RuMn2Ba3O9 (R3m) was studied in r²SCAN+U, where its volume equals 13.4 Å^3/atom.

Within r2SCAN, SrBr2·H2O (Pnma) is found to have a volume of 19.0 Å^3/atom.

Within r2SCAN, BiPO4 (P21/m) is found to have a volume of 13.6 Å^3/atom. Experimentally, it has a volume of 13.44 Å³/atom (diffraction).

Within r2SCAN, NpLi4O5 (I4/m) is found to have a volume of 9.8 Å^3/atom.

Within r2SCAN, Ti2CoSe4 (C2/m) is found to have a volume of 19.0 Å^3/atom.

MgBa2SeO6 (Fm-3m) was studied in r2SCAN, where its volume equals 12.6 Å^3/atom.

Lu2Si2O7 (P2_1/c) was studied in r2SCAN, where its volume equals 12.4 Å^3/atom. Measurements on Lu2Si2O7 (C2/m) find a volume of 12.51 Å³/atom (293 K, diffraction).

K2YNb5O15 (Cmmm) was studied in r2SCAN, where its volume equals 13.4 Å^3/atom.

Within r²SCAN+rVV10, ScBiSe3 (R3m) is found to have a volume of 26.4 Å^3/atom.

SnRbIO6 (P6_322) was studied in r2SCAN, where its volume equals 17.1 Å^3/atom.

Ga4ZnAs4S (R3m) was studied in r2SCAN, where its volume equals 22.2 Å^3/atom.

Within r2SCAN, hexagonal GdO3H3 is found to have a volume of 9.0 Å^3/atom. Measurements on it find a volume of 9.00 Å³/atom (diffraction).

Bi2Sr2O5 (Pnma) was studied in r2SCAN, where its volume equals 19.0 Å^3/atom.

Al3BC (P63/mmc) was studied in r2SCAN, where its volume equals 12.1 Å^3/atom.

Within r2SCAN, Zn2MgO3 (Imm2) is found to have a volume of 11.8 Å^3/atom.

AlMg2SbO6 (R3) was studied in r2SCAN, where its volume equals 10.0 Å^3/atom.

SnLi2S3 (C2/c) was studied in r2SCAN, where its volume equals 18.2 Å^3/atom. Measurements on it find a volume of 18.06 Å³/atom (296 K, diffraction).

Within r²SCAN+rVV10, InBi4Se7 (P-3m1) is found to have a volume of 28.4 Å^3/atom.

CoSr4SbO8 (Cmmm) was studied in r²SCAN+U, where its volume equals 14.1 Å^3/atom.

Zn2Ag2TeO6 (C2/m) was studied in r2SCAN, where its volume equals 13.9 Å^3/atom.

Ti4N3 (Cmmm) was studied in r2SCAN, where its volume equals 10.7 Å^3/atom.

Within r2SCAN, Sc3S2 (R-3m) is found to have a volume of 19.6 Å^3/atom.

Within r2SCAN, ordered Ga0.5Al1.5O3 (P-1) is found to have a volume of 9.6 Å^3/atom.

CdCu2SiTeSe3 (Cm) was studied in r2SCAN, where its volume equals 23.7 Å^3/atom.

CrNaSe2 (R-3m) was studied in r2SCAN, where its volume equals 20.7 Å^3/atom. In experiments on it, the volume is 20.50 Å³/atom (300 K, diffraction).

TaInBa4O8 (Cmmm) was studied in r2SCAN, where its volume equals 16.6 Å^3/atom.

BaMnAs2O8 (C2/m) was studied in r²SCAN+U, where its volume equals 14.0 Å^3/atom.

Within r2SCAN, PdZnSr3O6 (R-3c) is found to have a volume of 13.5 Å^3/atom.

Within r2SCAN, In2Ba3O6 (I4/mmm) is found to have a volume of 17.4 Å^3/atom. When In2Ba3O6 (I4/mmm) is measured, the volume is 17.33 Å³/atom (diffraction).

orthorhombic perovskite TcSrO3 (Pnma) was studied in r2SCAN, where its volume equals 12.4 Å^3/atom.

SrGaH5 (Pnma) was studied in r2SCAN, where its volume equals 12.6 Å^3/atom.

Within r²SCAN+rVV10, ordered Hg0.8Cd0.2S (P3m1) is found to have a volume of 25.5 Å^3/atom.